DFT results

CuTi3 (P4/mmm, No. 123) was studied in r²SCAN, where its volume equals 15.7 Å³ per atom. Experiment gives it a volume of 15.53 Å³/atom (diffraction).